Calculated properties

Within PBEsol, Li4ZrO4 in Cmcm is found to have a theoretical smallest direct gap of 4.628 eV.
KSr2AsI2 in P-6m2 was studied in PET-MAD-S 1.6 (machine-learned potential), where its formation energy equals -1.69 eV per atom.
CdAl11 in Amm2 was studied in PET-OMat-S (machine-learned potential) (remark: without LO-TO splitting), where its highest zone-center phonon equals 299 cm⁻¹.
A sheet of HfSnSeS3 (+2% uniaxial strain along a shortest lattice vector) was studied in CHGNet 0.3.0 (machine-learned potential), where its energy relative to the unstrained cell equals 1.282 meV/atom and its uniaxial stress, positive in tension equals 0.500 N/m.
Ba2SnRuO6 in P4/mmm was studied in PBEsol, where its density of states within about 0.2 eV of the Fermi level equals 0.350 states/eV per atom, its spin polarisation near the Fermi level equals -50.46 % and its largest spin moment on one atom equals 1.434 μB.
Within r2SCAN, Si2CGe in Pmn2_1 (+1.5% isotropic strain within the (001) plane) is found to have a density of states within about 0.2 eV of the Fermi level of 0.167 states/eV per atom.
Within PBEsol, ordered Ta0.5Nb0.5Sb in P1 (P1 site ordering, fraction of unlike pairs = 56%) is found to have an energy relative to the Imm2 order of 0.177 meV/atom.
Within r²SCANh, Ga2AlN3 in P3m1 (P3m1 site ordering, fraction of unlike pairs = 33%) is found to have a theoretical smallest direct gap of 3.658 eV. When Ga2AlN3 (alloy, P63mc) is measured, the band gap is 4.09 eV (film, photoluminescence peak).
Within PBEsol, YCuTe2 in P3m1 (+1.2% isotropic strain within the (10-10) plane) is found to have a lowest optical phonon at the zone centre (negative if imaginary) of 68.49 cm⁻¹.
HfVSe4 in P2/m (-1.5% biaxial strain in the (100) plane) was studied in PBE+D3(BJ), where its longest distance from Hf to its first shell of neighbours equals 2.623 Å and its strain normal to the (100) plane equals 0.949 %.
B2NP in P-6m2 (P = 4 GPa) was studied in LDA, where its volume equals 11.4 Å³ per atom.
Ti2NbVSi4 in Pmmm was studied in PBE+SOC, where its density of states within about 0.2 eV of the Fermi level equals 0.591 states/eV per atom.
Within MACE-MPA-0 (machine-learned potential), In4PSb3 in Pmm2 (+3.6% uniaxial strain along [001]) is found to have an energy relative to the unstrained cell of 3.989 meV/atom and a uniaxial stress, positive in tension of 1.106 GPa.
ScTaO4 in P-4m2 was studied in GW (G0W0 from PBE), where its theoretical band gap equals 3.98 eV.
Li2BiSbO6 in R3 (-0.8% isotropic strain within the (0001) plane) was studied in PBEsol, where its energy relative to the unstrained cell equals 1.548 meV/atom and its mean in-plane stress, positive in tension equals -2.255 GPa.
R8 Si in R-3 was studied in PBEsol, where its energy relative to the lonsdaleite structure equals 106.2 meV/atom.
Within PBE, CaV2O6 in C2/m (P = 6 GPa) (remark: without LO-TO splitting) is found to have a highest zone-center phonon of 908 cm⁻¹. In experiments on CaV2O6 (C2/m) at ambient pressure, the highest zone-centre phonon is 958 cm⁻¹ (powder, Raman spectroscopy).
ScRuGe in P-62m was studied in r2SCAN, where its volume equals 16.2 Å³ per atom.
Within r2SCAN, Sc3TiO6 in P-62m is found to have a magnetic moment of 0.08 μB per atom.
Within PBEsol, Sn9Si3O16 in C222 is found to have a volume of 14.3 Å³ per atom.
Within PET-OMAD-S (machine-learned potential), CoIrNi2Si8 in R-3m (+1% [0001] uniaxial strain) is found to have a volume of 13.5 Å³ per atom.
La2FeAlO6 in Fm-3m was studied in PBEsol (remark: doubtful), where its magnetic moment equals 0.50 μB per atom.
Within MACE-MPA-0 (machine-learned potential), Ca2Zr2Se3Te3 in Amm2 (remark: doubtful: it includes the strain energy of another functional's geometry) is found to have a formation energy of -1.13 eV per atom.
CdZnSSe in Pmc2_1 was studied in r2SCAN, where its theoretical smallest direct gap equals 1.577 eV. Experiment gives Cd0.5Zn0.5S0.5Se0.5 (wurtzite, P63mc) a band gap of 2.45 eV (film, 300 K, optical transmission).
Within MACE-MPA-0 (machine-learned potential), Cu2PbGeO4 in P-3m1 is found to have a formation energy of -0.90 eV per atom.
Within PET-OMat-S (machine-learned potential), Al3PAsSb in P3m1 is found to have an elastic constant C44 of 31.60 GPa.
Within HSE06@PBE, GeS in Cmcm is found to have a theoretical smallest direct gap of 1.413 eV. Measurements on GeS (Pnma) find a smallest direct gap of 1.7 eV (single crystal, 20 K, photoreflectance).
half-Heusler ZrNiSn in F-43m was studied in GW (G0W0 from PBE), where its theoretical smallest direct gap equals 1.629 eV. In the lab, it shows a smallest direct gap of 1.0 eV (half-Heusler, single crystal, optical reflectivity with Kramers-Kronig analysis).
Within PBEsol, Sn2Al in I4/mmm (-1.5% [110] uniaxial strain) is found to have a density of states within about 0.2 eV of the Fermi level of 0.558 states/eV per atom.
Se in R-3 was studied in GW (G0W0 from PBE), where its theoretical band gap equals 1.99 eV. In experiments on it, the band gap is 1.9 eV (rhombohedral (Se6 rings)).
cubic perovskite PbSnO3 (-1% [001] uniaxial strain) was studied in vdW-DF-C09 (remark: doubtful), where its hole mass (harmonic mean over directions) equals 1.488 m_e.
Within PBEsol, ZrSiTe in P4/nmm (lattice parameters set to ZrSiSe values) is found to have an elastic constant C33 of 230.2 GPa, an elastic constant C44 of 124.3 GPa, a Poisson's ratio (Hill average) of 0.254, a longitudinal speed of sound in a polycrystal of 6.384 km/s, a transverse speed of sound in a polycrystal of 3.667 km/s and an elastic Debye temperature of 462.9 K.